[GFN1-xTB (tight binding)] SiGe7 in P3m1, #156: lowest Γ-point phonon frequency excluding acoustic modes (imaginary reported as negative) = 41.86 cm^-1
[GGA-PBE] orthorhombic tridymite (silica) in C222_1, #20, uniaxially strained by +1.6% along [100], zero transverse strain: mean NN distance = 1.620 Å, minimum first-shell coordination distance d_min of O = 1.614 Å, longest O–X distance (X = first-shell neighbor) = 1.626 Å
[MACE-MPA-0 (machine-learned potential)] In5P3Sb2 in Cm, #8: Voigt–Reuss–Hill shear modulus = 21.30 GPa, E_Hill = 56.35 GPa, Poisson's ratio (Voigt–Reuss–Hill average) = 0.323, HV (empirical estimate) = 3.217 GPa, longitudinal wave velocity of the polycrystalline aggregate = 4.017 km s⁻¹, isotropic aggregate VS = 2.056 km s⁻¹
[GGA-PBE] Al2CoIr in P4/mmm, #123, uniaxially strained by +2% along [110]: net magnetic moment μ = 0.07 μB/atom
[GGA-PBE] Hf4CrN5 in I4/m, -3% biaxial strain in the (001) plane: net magnetic moment μ = 0.23 μB/atom
[LAK] YTiO3 in P3m1, #156, at 20 GPa: net magnetic moment μ = 0.20 μB/atom; vs experimental value: YTiO3 (phase not stated) at ambient pressure: saturation moment per atom = 0.168 μB (4.2 K, b and c are easy axes, magnetization)
[DFT-LDA] InGaS2 in I4/mcm, started as P4/ncc (remark: doubtful): electronic density of states near the Fermi level (within about 0.4 eV) = 0.094 states/eV per atom
[r²SCAN] Ga2Sb3N4As in Imm2, on the lattice of Ga2Al3N4As: theoretical band gap = 0.00 eV
[GGA-PBE] TaTi3Si8 in Cm, #8: formation energy from the elements = -0.50 eV/atom
[GGA-PBEsol] Nb2Si3C5 in R3m, #160, at 6 GPa: unit cell dimension a = 3.134 Å, unit-cell parameter c = 40.27 Å, ρ = 4.802 g cm⁻³, mean NN distance = 1.929 Å, minimum first-shell coordination distance d_min of Si = 1.878 Å, longest Si–X distance (X = first-shell neighbor) = 1.907 Å
[GGA-PBEsol] KCNSe in Pbcm, #57: formation energy from the elements = -0.29 eV/atom
[GGA-PBEsol] PtGe3Se3Te in P4/mmm, #123, uniaxially strained by +1% along [110] (remark: doubtful): electronic density of states near the Fermi level (within about 0.2 eV) = 0.250 states/eV per atom
[GFN1-xTB (tight binding)] MoW3S8 in P-6m2, #187, at 1.5 GPa: effective mass of electrons = 0.92 m₀
[DFT-LDA] Bi2S3, sheet, +2% biaxial strain in its plane: effective mass of electrons = 0.21 m₀
[GGA-PBE] Li2Pd3SN8 in R-3m: electronic density of states near the Fermi level (within about 0.4 eV) = 0.589 states/eV per atom
[HSE] Mn2SSe in C2/m, #12, uniaxially strained by +1.6% along [001]: theoretical band gap = 2.32 eV
[rev-vdW-DF2] wurtzite AlSb in P63mc: C13 = 24.36 GPa, C33 = 107.4 GPa, C44 = 22.22 GPa, Poisson's ratio (Voigt–Reuss–Hill average) = 0.270, HV (empirical estimate) = 4.181 GPa, longitudinal wave velocity of the polycrystalline aggregate = 4.612 km s⁻¹; vs experimental value: AlSb (F-43m): Poisson's ratio = 0.268 (isotropic average of measured elastic constants), Knoop hardness = 4 GPa, longitudinal speed of sound = 4.85 km/s (298 K)
[rev-vdW-DF2] MgPbSe2 in P3m1, #156 (remark: doubtful): effective mass of electrons = 0.43 m₀
[HSE06@PBE] Sn3Ge3N8 in C2: theoretical smallest direct gap = 1.877 eV
[DFT-LDA] TiSnPbSrO6 in I-4, #82, -1.5% equibiaxial strain in (100): unit-cell parameter c = 7.852 Å, ρ = 7.702 g cm⁻³, mean NN distance = 2.058 Å, minimum first-shell coordination distance d_min of O = 1.913 Å, longest O–X distance (X = first-shell neighbor) = 2.029 Å, perpendicular strain ε⊥ along the (100) normal = 1.331 %
[PW91] Ti2ZrHfSe8 in Pmm2, #25 (remark: doubtful): electronic density of states near the Fermi level (within about 0.4 eV) = 0.566 states/eV per atom, spin polarization P close to the Fermi level = 41.85 %
[PET-OMat-S (machine-learned potential)] Al2InSc3N6 in C2, #5, uniaxially strained by -3% along [001]: ΔE vs. the undeformed cell = 10.89 meV per atom, uniaxial tensile stress (negative in compression) = -11.08 GPa
[GGA-PBE] VMnAs2Br2 in Pm, #6, at 1 GPa: net magnetic moment μ = 0.64 μB/atom
[GGA-PBE] anti-NiAs-type niobium nitride: volume per atom = 10.9 A^3/atom; vs experimental value: volume = 10.55 Å³/atom (diffraction)
[GGA-PBEsol] Zn3MgO4 in Pc, #7: theoretical band gap = 1.27 eV; vs experimental value: Zn3MgO4 (alloy, P63mc): band gap = 3.83 eV (film, optical absorption)
[MACE-MPA-0 (machine-learned potential)] PdRhFe2 in P4/mmm, #123 (remark: not the ground state): bulk modulus B = 162 GPa
[TPSS] antifluorite beryllium carbide, uniaxially strained by -2.25% along [111]: harmonic average of the effective mass of holes over crystal directions = 0.312 m₀
[GGA-PBEsol] Ni7Co2Fe2Cu in P-4m2, #115, shear strain of +3.38% between the [110] and [001] directions: net magnetic moment μ = 1.03 μB/atom
[GGA-PBEsol] L12 Ni3Cu (remark: doubtful): electronic density of states near the Fermi level (within about 0.2 eV) = 1.171 states/eV per atom, spin polarization P close to the Fermi level = -56.00 %
[TPSS] Sn5MgO6, atomically thin sheet (remark: doubtful): electron affinity χ = 2.13 eV
[GGA-PBEsol] BiRbO2 in R-3m, #166: formation energy from the elements = -1.29 eV/atom
[GGA-PBEsol] Co7Cu in P4/mmm, #123: ρ = 9.422 g cm⁻³, mean NN distance = 2.444 Å, unit cell dimension a = 3.482 Å, unit-cell parameter c = 6.919 Å, ⟨dNN⟩ (Cu site, 12-fold coordination) = 2.468 Å